Task: estimate the r2SCAN+rVV10 result for Cs<sub>2</sub>Rb<sub>2</sub>ZnBi<sub>2</sub> (R-3m, #166).
Answer: cesium phonon band centre 49 1/cm, rubidium phonon band centre 55 1/cm, zinc phonon band centre 124 1/cm and bismuth phonon band centre 57 1/cm

Task: estimate the r2SCAN result for SrMgAsF (P4/nmm, #129).
Answer: strontium phonon band centre 118 1/cm, magnesium phonon band centre 259 1/cm, arsenic phonon band centre 145 1/cm and fluorine phonon band centre 240 1/cm

Q: What does r2SCAN+rVV10 give for CdZn<sub>2</sub>Se<sub>3</sub> (Cc, #9)?
A: The cadmium phonon band centre is 103 1/cm, the zinc phonon band centre is 146 1/cm and the selenium phonon band centre is 158 1/cm.

Measurements on BaFe2As2 (I4/mmm) find a Debye temperature of 297 K (in the antiferromagnetic phase, from the low-temperature heat capacity, on a single crystal).
Q: What does r2SCAN give for BaFe<sub>2</sub>As<sub>2</sub> (I4/mmm, #139)?
A: The mean phonon frequency is 153 1/cm, the θ<sub>D</sub> (from mean phonon frequency) is 294 K, the width of the widest forbidden frequency range between phonon bands is 0 1/cm, the zero-point vibrational energy is 28.5 meV/atom and the constant-volume specific heat capacity at 298 K is 0.296 J/g·K.

Q: What does r2SCAN+rVV10 give for BaSr2As2 (P-3m1)?
A: The barium phonon band centre is 72 1/cm, the strontium phonon band centre is 111 1/cm and the arsenic phonon band centre is 120 1/cm.

Q: What does r2SCAN give for AgGeSbO<sub>5</sub> (C2/c, #15)?
A: The silver phonon band centre is 92 1/cm, the germanium phonon band centre is 297 1/cm, the antimony phonon band centre is 239 1/cm and the oxygen phonon band centre is 459 1/cm.

Q: What does r2SCAN give for rutile ZnF<sub>2</sub>?
A: The zinc phonon band centre is 190 1/cm and the fluorine phonon band centre is 289 1/cm.

Task: estimate the r2SCAN result for pyrite IrO<sub>2</sub>.
Answer: iridium phonon band centre 208 1/cm and oxygen phonon band centre 547 1/cm

Q: What does r2SCAN give for HfV<sub>4</sub>S<sub>8</sub> (P6<sub>3</sub>/mmc, #194)?
A: The hafnium phonon band centre is 112 1/cm, the vanadium phonon band centre is 267 1/cm and the sulfur phonon band centre is 284 1/cm.

Q: What does r2SCAN give for Na<sub>2</sub>Gd<sub>2</sub>MgSi<sub>4</sub>O<sub>12</sub>F<sub>2</sub> (P2<sub>1</sub>/c, #14)?
A: The sodium phonon band centre is 159 1/cm, the gadolinium phonon band centre is 140 1/cm, the magnesium phonon band centre is 348 1/cm, the silicon phonon band centre is 590 1/cm, the oxygen phonon band centre is 503 1/cm and the fluorine phonon band centre is 297 1/cm.

Task: estimate the r2SCAN result for LuCuO3 (Pnma).
Answer: lutetium phonon band centre 127 1/cm, copper phonon band centre 277 1/cm and oxygen phonon band centre 438 1/cm

Q: What does r2SCAN give for Y3MnInS7 (P63, No. 173)?
A: The yttrium phonon band centre is 129 1/cm, the manganese phonon band centre is 143 1/cm, the indium phonon band centre is 132 1/cm and the sulfur phonon band centre is 233 1/cm.

Task: estimate the r2SCAN result for Gd2MoO6 (C2/c).
Answer: gadolinium phonon band centre 133 1/cm, molybdenum phonon band centre 284 1/cm and oxygen phonon band centre 428 1/cm

Q: What does r2SCAN give for Zn<sub>3</sub>Al<sub>2</sub>S<sub>6</sub> (R3, #146)?
A: The zinc phonon band centre is 147 1/cm, the aluminum phonon band centre is 329 1/cm and the sulfur phonon band centre is 267 1/cm.

Task: estimate the r2SCAN result for KPr(SeO<sub>4</sub>)<sub>2</sub> (P2<sub>1</sub>/c, #14).
Answer: potassium phonon band centre 119 1/cm, praseodymium phonon band centre 136 1/cm, selenium phonon band centre 338 1/cm and oxygen phonon band centre 442 1/cm

Q: What does r2SCAN give for double perovskite Sr<sub>2</sub>DyRuO<sub>6</sub>?
A: The strontium phonon band centre is 126 1/cm, the dysprosium phonon band centre is 150 1/cm, the ruthenium phonon band centre is 271 1/cm and the oxygen phonon band centre is 393 1/cm.

Task: estimate the r2SCAN+U result for Rb<sub>2</sub>Nb<sub>6</sub>VCl<sub>18</sub> (R-3, #148).
Answer: rubidium phonon band centre 60 1/cm, niobium phonon band centre 212 1/cm, vanadium phonon band centre 172 1/cm and chlorine phonon band centre 199 1/cm

Q: What does r2SCAN give for YBi<sub>2</sub>O<sub>4</sub>Cl (P4/mmm, #123)?
A: The yttrium phonon band centre is 179 1/cm, the bismuth phonon band centre is 115 1/cm, the oxygen phonon band centre is 396 1/cm and the chlorine phonon band centre is 116 1/cm.

Q: What does r2SCAN give for MoCoB (Pnma, #62)?
A: The molybdenum phonon band centre is 215 1/cm, the cobalt phonon band centre is 262 1/cm and the boron phonon band centre is 527 1/cm.

Task: estimate the r2SCAN result for NaCdAlF<sub>6</sub> (Pnma, #62).
Answer: sodium phonon band centre 177 1/cm, cadmium phonon band centre 138 1/cm, aluminum phonon band centre 461 1/cm and fluorine phonon band centre 312 1/cm

Q: What does r2SCAN give for lanarkite-type Pb<sub>2</sub>MoO<sub>5</sub>?
A: The lead phonon band centre is 80 1/cm, the molybdenum phonon band centre is 284 1/cm and the oxygen phonon band centre is 384 1/cm.

Q: What does r2SCAN give for AgTeF6 (Fm-3m)?
A: The silver phonon band centre is 117 1/cm, the tellurium phonon band centre is 202 1/cm and the fluorine phonon band centre is 204 1/cm.

Task: estimate the r2SCAN result for NiAs-type IrSn (P63/mmc).
Answer: iridium phonon band centre 112 1/cm and tin phonon band centre 143 1/cm

Task: estimate the r2SCAN+rVV10 result for AgSn<sub>2</sub>As<sub>3</sub> (Cc, #9).
Answer: mean phonon frequency 140 1/cm, θ<sub>D</sub> (from mean phonon frequency) 268 K, width of the widest forbidden frequency range between phonon bands 28 1/cm, zero-point vibrational energy 26.0 meV/atom and constant-volume specific heat capacity at 298 K 0.250 J/g·K

Q: What does r2SCAN give for AgCrTiS<sub>4</sub> (I2<sub>1</sub>2<sub>1</sub>2<sub>1</sub>, #24)?
A: The silver phonon band centre is 95 1/cm, the chromium phonon band centre is 214 1/cm, the titanium phonon band centre is 177 1/cm and the sulfur phonon band centre is 258 1/cm.

Q: What does r2SCAN+rVV10 give for GaAlSb<sub>2</sub> (R3m, #160)?
A: The gallium phonon band centre is 162 1/cm, the aluminum phonon band centre is 282 1/cm and the antimony phonon band centre is 125 1/cm.

Q: What does r2SCAN give for K<sub>2</sub>MoO<sub>2</sub>(P<sub>2</sub>O<sub>7</sub>) (C2/c, #15)?
A: The potassium phonon band centre is 117 1/cm, the molybdenum phonon band centre is 272 1/cm, the phosphorus phonon band centre is 637 1/cm and the oxygen phonon band centre is 496 1/cm.

Q: What does r2SCAN give for Ca<sub>2</sub>(Se<sub>2</sub>O<sub>5</sub>)(SeO<sub>3</sub>) (P-1, #2)?
A: The calcium phonon band centre is 210 1/cm, the selenium phonon band centre is 251 1/cm and the oxygen phonon band centre is 418 1/cm.

Task: estimate the r2SCAN result for skutterudite IrSb<sub>3</sub>.
Answer: iridium phonon band centre 143 1/cm and antimony phonon band centre 149 1/cm

Q: What does r2SCAN give for La3(TeO6)(BO3) (P63)?
A: The lanthanum phonon band centre is 137 1/cm, the boron phonon band centre is 902 1/cm, the tellurium phonon band centre is 257 1/cm and the oxygen phonon band centre is 431 1/cm.

Task: estimate the r2SCAN result for Eu2HoTaO6 (P21/c).
Answer: europium phonon band centre 100 1/cm, holmium phonon band centre 147 1/cm, tantalum phonon band centre 175 1/cm and oxygen phonon band centre 390 1/cm

Task: estimate the r2SCAN result for AgBi<sub>2</sub>O<sub>4</sub> (P4/ncc, #130).
Answer: silver phonon band centre 159 1/cm, bismuth phonon band centre 102 1/cm and oxygen phonon band centre 369 1/cm